Calculated properties

(111) β-cobalt metal surface, 4.0 Å film
functional: EAM (force field)
surface energy: 3.06 J/m2
experimental value: Co (Fm-3m): mean surface energy 1.95 J/m² (solid-vapour, near melting point)

TiNaKO$_3$ in C2/c
functional: SevenNet-0 (machine-learned potential)
volume: 14.9 Å³/atom

Rh2O3(III)-type diindium trioxide, neutral O self-interstitial, 40-atom cell
functional: HSE06@PBE
computed widest gap near the Fermi level: 2.256 eV
computed gap between filled and empty levels: 2.256 eV
experimental value: undoped In2O3 (cubic, Ia-3): band gap 2.8 eV (direct)

MoNbTi$_2$N$_4$ in P$\bar{3}$m1
functional: DFT (PBEsol)
density of states within about 0.4 eV of the Fermi level: 0.570 states/eV per atom

BaHfTe3 in Pnma, (100) surface, 16.1 Å film
functional: DFT (PBEsol)
ionization energy: 5.15 eV

(010) SiSn surface in Imm2, 11.1 Å film, hydrogen-capped
functional: DFT (PBE)
electron affinity: 3.90 eV

Mg3Zn5O8 in P3m1, Al substituting for Mg (site 1 of 3), 1 in 9
functional: vdW-DF-cx
remark: doubtful: it includes the strain energy of another functional's geometry
substitution energy: 0.08 eV

In3PAs2 in P3m1, (11-20) surface, 6.5 Å film
functional: PBE+D3(BJ)
computed band gap: 0.64 eV
experimental value: bulk In3PAs2 (alloy, F-43m): band gap 0.7 eV (0 K, transmission edge and photoluminescence)

(001) SnAuNi$_2$ surface in Cmcm, 8.6 Å film
functional: DFT (PBE)
density of states within about 0.2 eV of the Fermi level: 0.691 states/eV per atom

β1-ZnNi
functional: r2SCAN meta-GGA
density of states within about 0.2 eV of the Fermi level: 0.283 states/eV per atom
mean Fermi velocity: 7.431 10⁵ m/s

NiCs$_2$O$_2$ in I4/mmm
functional: DFT (PBEsol)
lattice constant a: 4.353 Å
lattice constant c: 13.39 Å
density: 4.665 g/cm³
mean distance to the nearest neighbour: 2.219 Å
shortest distance between two atoms: 1.682 Å
experimental value: a = 4.407, c = 13.561 Å (298 K, powder X-ray diffraction)

(010) WNb surface in Cmme, 6.8 Å film
functional: DFT (PBE)
work function: 4.86 eV